LDA run on In3Ga2AlN6 (Cm, monoclinic) (remark: doubtful: it includes the strain energy of another functional's geometry) finished: formation energy = -0.58 eV per atom
r²SCAN run on CoWP (Pnma, orthorhombic), (001)-plane biaxial strain: +3% finished: density of states within about 0.4 eV of the Fermi level = 0.548 states/eV per atom
MACE-MPA-0 (machine-learned potential) run on ordered W0.5Mo0.5N (Pmm2, orthorhombic) finished: bulk modulus = 439 GPa
LDA run on Ga2NAs (P-4m2), +1.12% shear strain between [100] and [001] finished: energy relative to the unstrained cell = 0.445 meV/atom, shear stress = 0.781 GPa
PBEsol run on alpha-InI3O9 finished: lowest optical phonon at the zone centre (negative if imaginary) = 53.75 cm⁻¹, mean electronic relative permittivity = 4.238, long-wavelength refractive index (mean over directions) = 2.059, birefringence (extraordinary less ordinary index) = -0.125
PBEsol run on ordered Hf0.5Ti0.5Mo (P2/m, monoclinic), external pressure of 1.5 GPa finished: density of states within about 0.2 eV of the Fermi level = 1.087 states/eV per atom
PBEsol run on KLaTi2O6 (P4/mmm, tetragonal), (001)-plane biaxial strain: -2.4% finished: static dielectric constant = 164.8
MACE-MPA-0 (machine-learned potential) run on Mg2SbCl (R3m) finished: formation energy = -0.69 eV per atom
SevenNet-l3i5 (machine-learned potential) run on MgZn2O3 (P3m1), P3m1 order with 33% unlike pairs finished: volume = 12.4 Å³ per atom
LDA run on PtOTe (P3m1, trigonal) finished: volume = 15.7 Å³ per atom
r²SCAN run on Al2Te3 (Cc, monoclinic) (remark: doubtful) finished: electron effective mass = 0.40 electron masses
PBEsol run on SnPtSe4, two-dimensional crystal, biaxial in-plane strain ε = +2% (remark: without LO-TO splitting) finished: highest zone-center phonon = 231 cm⁻¹
PET-OMat-S (machine-learned potential) run on Ni7Sn4 (P-6m2, hexagonal) finished: elastic constant C44 = 32.23 GPa
HSE06@PBE run on ordered MoS1.5Se0.5, two-dimensional crystal, -0.75% uniaxial strain along the shortest lattice vector finished: calculated band gap = 2.18 eV
SevenNet-0 (machine-learned potential) run on MnCoPtNi (Pmm2, orthorhombic), (100)-plane biaxial strain: -0.5% finished: volume = 12.2 Å³ per atom
PBEsol run on B3NP2 (Imm2, orthorhombic), (100)-plane biaxial strain: +2% finished: longest distance from N to its first shell of neighbours = 1.734 Å, strain normal to the (100) plane = -0.478 %
revPBE run on β-Hg finished: elastic constant C44 = 1.04 GPa
PBEsol run on HfSTe, two-dimensional crystal, biaxial in-plane strain ε = -0.5% finished: work function = 4.79 eV
Tersoff (force field) run on ordered Ge0.25Si0.75 (Pmn21, orthorhombic), (010) plane strained biaxially by +3%, remaining dimensions unchanged (remark: without LO-TO splitting) finished: highest zone-center phonon = 487 cm⁻¹; vs measured: Ge0.25Si0.75 (diamond-type random alloy, Fd-3m): highest zone-centre phonon 502 cm⁻¹ (film, 300 K, Raman scattering)
PBEsol run on Co2Pd (P-3m1, trigonal) finished: volume = 12.0 Å³ per atom
PBE run on CaCu5-type SrCu5, (0001)-plane biaxial strain: +1.5% finished: density of states within about 0.2 eV of the Fermi level = 0.450 states/eV per atom, energy relative to the unstrained cell = 2.712 meV/atom, mean in-plane stress, positive in tension = 1.798 GPa
LDA run on LiCo2Sn (Fm-3m, cubic) (remark: doubtful: the average over energy may be far from the value at the Fermi level itself, and can even change the other way) finished: density of states within about 0.2 eV of the Fermi level = 0.788 states/eV per atom
PBEsol run on calcite-type VBO3 finished: density of states within about 0.2 eV of the Fermi level = 0.411 states/eV per atom, spin polarisation near the Fermi level = 100 %, largest spin moment on one atom = 1.903 μB
rVV10 run on WCr3O12 (Pm, monoclinic) finished: shortest distance from W to its first shell of neighbours = 1.718 Å, longest distance from W to its first shell of neighbours = 1.911 Å
PBE run on La3TiAl2O9 (P4/mmm, tetragonal), (001) plane strained biaxially by +3%, remaining dimensions unchanged finished: density of states within about 0.4 eV of the Fermi level = 0.172 states/eV per atom, spin polarisation near the Fermi level = 44.36 %, largest spin moment on one atom = 0.630 μB
RPBE run on K2CuBiBr6 (Fm-3m, cubic), external pressure of 1 GPa finished: hole mass (harmonic mean over directions) = 0.418 m_e
PBE run on Cs3GaO3 (C2/m, monoclinic) (remark: doubtful: it includes the strain energy of another functional's geometry) finished: formation energy = -1.45 eV per atom
LDA run on CoCu (P-6m2, hexagonal) finished: formation energy = 0.16 eV per atom
PBE run on MnZn5Te6 (P3m1, trigonal) finished: volume = 30.0 Å³ per atom
PBE run on ordered Cd0.25Hg0.25Zn0.5S (P3m1, trigonal), (0001)-plane biaxial strain: -2% finished: energy relative to the unstrained cell = 6.287 meV/atom, mean in-plane stress, positive in tension = -2.110 GPa
PBEsol run on ordered Ga0.75Al0.25Sb (Pmm2, orthorhombic), +0.75% uniaxial strain parallel to [010] finished: lattice constant a = 4.338 Å, lattice constant b = 8.743 Å, lattice constant c = 6.086 Å, density = 5.203 g/cm³, mean distance to the nearest neighbour = 2.653 Å, shortest distance from Sb to its first shell of neighbours = 2.650 Å
SevenNet-0 (machine-learned potential) run on ordered Ba0.5Sr0.5ZrO3 (Amm2, orthorhombic), (001)-plane biaxial strain: +1% finished: volume = 15.3 Å³ per atom